- TaAgTl2S4 (P21/c): r²SCAN+rVV10 atomic volume 26 Å^3/atom; vs lab value: volume = 25.83 Å³/atom (diffraction)
- AlMnIr2 (P4/mmm): r2SCAN meta-GGA atomic volume 14 Å^3/atom
- TaHI6 (P-1): r²SCAN+rVV10 atomic volume 35 Å^3/atom
- Ba3Ge2Bi2 (Immm): r²SCAN+rVV10 atomic volume 37 Å^3/atom
- ScFrS2 (R-3m): r²SCAN+rVV10 atomic volume 26 Å^3/atom
- MnTaY2Si2 (P-4m2): r2SCAN meta-GGA atomic volume 20 Å^3/atom
- cesium tetrathiotungstate (Pnma): r²SCAN+rVV10 atomic volume 33 Å^3/atom; vs lab value: volume = 33.20 Å³/atom (170 K, diffraction)
- CoMgY (C2/m): r2SCAN meta-GGA atomic volume 22 Å^3/atom
- NpMnCsS3 (P21/m): r²SCAN+rVV10 atomic volume 30 Å^3/atom
- K3Na5Cl8 (R-3m): r²SCAN+rVV10 atomic volume 25 Å^3/atom
- NaRhSeS (R3m): r2SCAN meta-GGA atomic volume 19 Å^3/atom
- Cu3PtY3 (Imm2): r2SCAN meta-GGA atomic volume 21 Å^3/atom
- Sc6MnCu5 (Immm): r2SCAN meta-GGA atomic volume 17 Å^3/atom
- Pb2Mg2Ba (P4/nmm): r2SCAN meta-GGA atomic volume 31 Å^3/atom; vs lab value: volume = 30.27 Å³/atom (diffraction)
- Cr4OF11 (P1): r²SCAN+U atomic volume 11 Å^3/atom
- KHF (C2/m): r²SCAN+rVV10 atomic volume 17 Å^3/atom
- SnAl3Pt4Sr2 (P-4m2): r2SCAN meta-GGA atomic volume 21 Å^3/atom
- Ga2Cu3Ca (P6/mmm): r2SCAN meta-GGA atomic volume 16 Å^3/atom
- ZnTh2 (I4/mcm): r2SCAN meta-GGA atomic volume 27 Å^3/atom; vs lab value: volume = 27.15 Å³/atom (diffraction)
- AlMn4Zr (F-43m): r2SCAN meta-GGA atomic volume 15 Å^3/atom
- Ni3PtCu (C2/m): r2SCAN meta-GGA atomic volume 12 Å^3/atom
- ScNi2Ag (P4/mmm): r2SCAN meta-GGA atomic volume 14 Å^3/atom
- Al4Au3MgBa2 (P-4m2): r2SCAN meta-GGA atomic volume 23 Å^3/atom
- Ti6FeRu5 (Immm): r2SCAN meta-GGA atomic volume 14 Å^3/atom